{"formula": "Y4MgRu2Cu", "sg": "R-3m", "xc": "r2SCAN meta-GGA", "formation energy per atom [eV atom⁻¹]": -0.25}
{"formula": "NiCu5Au6", "sg": "Immm", "xc": "r2SCAN meta-GGA", "formation energy per atom [eV atom⁻¹]": -0.03}
{"formula": "Ni2CuAl", "sg": "Cmmm", "observed": "Ni2CuAl (alloy, Pm-3m): formation enthalpy = -155.6 kJ/mol (high-temperature direct reaction calorimetry)", "xc": "r2SCAN meta-GGA", "formation energy per atom [eV atom⁻¹]": -0.34}
{"formula": "Rh2VIn", "sg": "I4/mmm", "xc": "r2SCAN meta-GGA", "formation energy per atom [eV atom⁻¹]": -0.42}
{"formula": "TlMn(SeO4)2", "sg": "C2/m", "xc": "r2SCAN meta-GGA", "formation energy per atom [eV atom⁻¹]": -1.02}
{"formula": "V3Cr5", "sg": "Cmmm", "xc": "r2SCAN meta-GGA", "formation energy per atom [eV atom⁻¹]": 0.03}
{"formula": "CuZnGe2O6", "sg": "C2/c", "xc": "r²SCAN+U", "formation energy per atom [eV atom⁻¹]": -1.63}
{"formula": "La2Rh3PtAs4", "sg": "P-4m2", "xc": "r2SCAN meta-GGA", "formation energy per atom [eV atom⁻¹]": -1.05}
{"formula": "MgZr2TiC", "sg": "P4/mmm", "xc": "r2SCAN meta-GGA", "formation energy per atom [eV atom⁻¹]": -0.39}
{"formula": "Ru2Zn6Ga", "sg": "C2/m", "xc": "r2SCAN meta-GGA", "formation energy per atom [eV atom⁻¹]": -0.13}
{"formula": "CoHfF6", "sg": "C2/m", "xc": "r²SCAN+U+rVV10", "formation energy per atom [eV atom⁻¹]": -3.34}
{"formula": "NaLiNpSe3", "sg": "P21/m", "xc": "r²SCAN+rVV10", "formation energy per atom [eV atom⁻¹]": -1.51}
{"formula": "MgGaAlTe3Se", "sg": "P1", "xc": "r²SCAN+rVV10", "formation energy per atom [eV atom⁻¹]": -0.72}
{"formula": "Mn3Fe5", "sg": "Cmmm", "xc": "r2SCAN meta-GGA", "formation energy per atom [eV atom⁻¹]": 0.08}
{"formula": "AcRhSbO6", "sg": "P-31c", "xc": "r2SCAN meta-GGA", "formation energy per atom [eV atom⁻¹]": -2.00}
{"formula": "SrBiO3", "sg": "R-3c", "xc": "r2SCAN meta-GGA", "formation energy per atom [eV atom⁻¹]": -1.95}
{"formula": "CsNa2Pb2Br7", "sg": "I4/mmm", "xc": "r²SCAN+rVV10", "formation energy per atom [eV atom⁻¹]": -1.46}
{"formula": "LaCo3B", "sg": "Imma", "xc": "r2SCAN meta-GGA", "formation energy per atom [eV atom⁻¹]": -0.12}
{"formula": "Ba4FeNbO8", "sg": "P21/c", "xc": "r²SCAN+U", "formation energy per atom [eV atom⁻¹]": -2.93}
{"formula": "TaVAl2", "sg": "I4/mmm", "xc": "r2SCAN meta-GGA", "formation energy per atom [eV atom⁻¹]": -0.27}
{"formula": "C13H14N3O4P", "sg": "C2", "xc": "r²SCAN+rVV10", "formation energy per atom [eV atom⁻¹]": -0.42}
{"formula": "TlCoCrCl6", "sg": "C2", "xc": "r²SCAN+U+rVV10", "formation energy per atom [eV atom⁻¹]": -1.23}
{"formula": "SrY3Fe4O12", "sg": "Pm", "xc": "r²SCAN+U", "formation energy per atom [eV atom⁻¹]": -2.69}
{"formula": "Sr5Si3", "sg": "I4/mcm", "observed": "formation enthalpy = -350 kJ/mol (powder, 298 K, Knudsen effusion mass spectrometry and weight loss)", "xc": "r2SCAN meta-GGA", "formation energy per atom [eV atom⁻¹]": -0.48}
{"formula": "EuCmO4", "sg": "R-3m", "xc": "r2SCAN meta-GGA", "formation energy per atom [eV atom⁻¹]": -2.81}
{"formula": "Ra2FeWO6", "sg": "I4/mmm", "xc": "r²SCAN+U", "formation energy per atom [eV atom⁻¹]": -2.59}
{"formula": "H4B2O4", "sg": "P21/c", "observed": "H4B2O4 (phase not stated): formation enthalpy = -1410 kJ/mol (single crystal, 298.15 K, solution reaction calorimetry)", "xc": "r²SCAN+rVV10", "formation energy per atom [eV atom⁻¹]": -1.44}
{"formula": "UCo4B4", "sg": "P42/nmc", "xc": "r2SCAN meta-GGA", "formation energy per atom [eV atom⁻¹]": -0.34}
{"formula": "KLa5S8", "sg": "I-4", "xc": "r2SCAN meta-GGA", "formation energy per atom [eV atom⁻¹]": -2.42}
{"formula": "CsKCN2", "sg": "Cm", "xc": "r2SCAN meta-GGA", "formation energy per atom [eV atom⁻¹]": -0.54}
{"formula": "CePmS3", "sg": "Pnma", "xc": "r2SCAN meta-GGA", "formation energy per atom [eV atom⁻¹]": -2.41}
{"formula": "MgTi2O4", "sg": "P21", "xc": "r²SCAN+U", "formation energy per atom [eV atom⁻¹]": -3.07}